We ran SevenNet-l3i5 (machine-learned potential) on orthorhombic VO₂ (Imma) and found that its V/N is 17 Å^3/atom. When VO2 (P21/c) is measured, the volume is 9.84 Å³/atom (diffraction).
We ran WC on rhombohedral Sb₂RuFeO₆ (R3) and found that its density of states within about 0.2 eV of the Fermi energy is 0.671 states/eV per atom, its spin polarization near the Fermi level is 37.38 % and its largest local spin magnetic moment μ_spin is 3.396 μ_B.
We ran DFT (LDA) on tetragonal CaAu₂ZrSe₄ (I4̄m2) and found that its density of states within about 0.2 eV of the Fermi energy is 0.307 states/eV per atom.
When orthorhombic ordered Si₀.₅Sn₀.₅ (Pmm2) is calculated with SevenNet-l3i5 (machine-learned potential), the V/N is 27 Å^3/atom.
We ran DFT-PBE on orthorhombic NaBiSe₂ (Imma) and found that its computed bandgap energy is 0.0 eV.
When trigonal ordered Mg₀.₅Zn₀.₅O (P3m1) (+1.5% biaxial strain in the (0001) plane, other dimensions held) is calculated with DFT (r2SCAN), the computed minimum direct band gap is 2.174 eV. In the lab, Mg0.5Zn0.5O (alloy, P63mc) shows a band gap of 4.5 eV (film).
When orthorhombic Sn₂HfTiO₆ (Amm2) is calculated with DFT-PBEsol, the CBM effective mass is 0.96 m_e.
We ran DFT-PBE on hexagonal Co₇Si₄ (P6̄m2) (no spin) and found that its E − E(FM start) is 5.63 meV per Co atom.
We ran PBE0 on tetragonal SrSc₂ZrO₆ (P4/mmm) and found that its computed bandgap energy is 3.3 eV.
When monoclinic TiFeTe₄ (P2/m) (-1% biaxial strain in the (100) plane) is calculated with rVV10, the distance from iron to the furthest atom in its first coordination sphere is 2.703 angstrom and the relative change in the (100) interplanar spacing is 1.167 %.
When cubic MoNiAl₂ (Fm3̄m) is calculated with DFT-PBE (remark: without LO-TO splitting), the maximum zone-center phonon frequency (no LO-TO splitting) is 315 cm^-1.
We ran r2SCAN+rVV10 on hexagonal ordered W₀.₇₅Mo₀.₂₅S₂ (P6̄m2) and found that its stiffness matrix element C13 is 10.11 GPa, its stiffness matrix element C33 is 48.81 GPa, its stiffness matrix element C44 is 15.86 GPa and its VRH Poisson's ratio is 0.213.
When hexagonal ordered W₀.₅Mo₀.₅O₂ (P6̄m2) is calculated with PBE+U+D3(BJ) (remark: without LO-TO splitting), the maximum zone-center phonon frequency (no LO-TO splitting) is 729 cm^-1.
When CuPt-ordered InP₀.₅As₀.₅ (+1% biaxial strain in the (0001) plane) is calculated with GFN1-xTB (tight binding), the V/N is 28 Å^3/atom.
When tetragonal Mn₂PCl (P4mm) is calculated with DFT (r2SCAN), the largest local spin magnetic moment μ_spin is 3.891 μ_B.
We ran DFT-PBEsol on tetragonal BaCrSb₂ (I4/mmm) and found that its V/N is 29 Å^3/atom.